Computed values

1. NaAg₄GaO₄ (space group C222₁, no. 20): r2SCAN average volume per atom 15.2 Å^3/atom
2. Ge₂SeI₂ (space group R3̄m, no. 166): HSE06 calculated Eg (direct) 1.45 eV
3. barium hexafluorohafnate (BaHfF₆) (space group P4₂/mcm, no. 132): HSE06 calculated bandgap energy 9.58 eV
4. TcO(SO4)·H2O (space group P-1): r2SCAN calculated density 3.37 g/cc, ΔE vs. competing phases 15 meV per atom, atomisation energy per atom 4.41 eV per atom
5. Li₄IrOsO₇ (space group P1, no. 1): r2SCAN site magnetic moment (max.) 1.04 μB, magnetisation μ0M 0.09 T
6. Mn6ZnGaC2 (space group Fm-3m): PBE net magnetic moment μ 0.00 μB/atom
7. LiFe(O₂)₂ (space group P4₂/n, no. 86): HSE06 site magnetic moment (max.) 3.69 μB, magnetisation μ0M 0.00 T, energetic preference for ferromagnetism over the lowest-lying alternative ordering -77 meV per magnetic atom
8. Co₇Pt (space group P3̄m1, no. 164): r2SCAN average volume per atom 11.4 Å^3/atom
9. KPmF₄ (space group P4/mmm, no. 123): HSE06 (remark: 4f levels left out) calculated Eg (direct) 9.31 eV
10. TmPd2In (space group Fm-3m): PBE bulk elastic modulus 109 GPa
11. BC2N (space group P3m1): r2SCAN average volume per atom 5.8 Å^3/atom
12. RhSCl (space group P3̄m1, no. 164): r2SCAN+rVV10 energy of exfoliation 20.7 meV Å⁻²
13. FeBe5 (space group F-43m): r2SCAN ΔHf -0.04 eV per atom
14. Rb2NiC2 (space group P-3m1): r2SCAN+rVV10 calculated density 3.48 g/cc, ΔE vs. competing phases 124 meV per atom, atomisation energy per atom 4.30 eV per atom
15. TiVAs (space group I4/mmm, no. 139), double counting: fixed, kelvin: 600: PBEsol+DMFT at 600 K with a fixed double counting smaller of the magnetic-ion shares of the valence and conduction band edge states in DMFT, taken as 0 when no gap exists or a wide band sets it 0.0 %
16. Gd₄AuBi₃ (space group Pm3̄m, no. 221): r2SCAN shear modulus of elasticity 29 GPa, modulus of elasticity 74 GPa
17. CsRbMn2H6 (space group Fm-3m): r2SCAN+rVV10 ΔHf -0.12 eV per atom
18. Th₆Bi₂Sb (space group I4/mmm, no. 139): r2SCAN+rVV10 ΔHf -0.59 eV per atom
19. RhSeCl (space group P6₃mc, no. 186): r2SCAN+rVV10 ΔHf -0.76 eV per atom
20. CeB₃C (space group P4/mbm, no. 127): PBE calculated bandgap energy 0.00 eV
21. AgCr₃V₂S₈ (space group Cm, no. 8): r2SCAN ΔHf -0.98 eV per atom
22. Mg₂IrH₅ (space group Cmcm, no. 63): HSE06 calculated bandgap energy 1.07 eV
23. K₂MgSbI (space group Pmmn, no. 59): HSE06 calculated Eg (direct) 1.58 eV
24. Cr₃GaH (space group Pm3̄m, no. 221): PBEsol average volume per atom 10.1 Å^3/atom
25. Cr₂AsO₆ (space group P4₂/mnm, no. 136): r2SCAN+U ΔHf -1.92 eV per atom
26. Na₂Re₂BAs₂ (space group I4/mmm, no. 139): r2SCAN calculated density 7.63 g/cc, atomisation energy per atom 4.32 eV per atom, density of states at the Fermi energy 0.31 per eV per atom
27. 2H-tantalum ditelluride: optB86b-vdW calculated density 9.15 g/cc, ΔE vs. competing phases 37 meV per atom, density of states at the Fermi energy 0.90 per eV per atom [expt.: TaTe2 (C2/m): density = 9.4 g/cm³]
28. KAsSeS (space group Cm, no. 8): r2SCAN r2SCAN-calculated ε_inf 7.21
29. iron(II) sulfide (FeS) (space group P321, no. 150): r2SCAN average volume per atom 15.0 Å^3/atom [expt.: FeS (P-62c): volume = 15.08 Å³/atom (294 K, diffraction)]
30. LiAlSi₂O₆ (space group C2, no. 5): HSE06 calculated Eg (direct) 7.22 eV
31. BiAs₃ (space group R3̄m, no. 166): r2SCAN+rVV10 average volume per atom 26.2 Å^3/atom
32. CsAlS₂ (space group P4̄3m, no. 215): r2SCAN ΔHf -1.39 eV per atom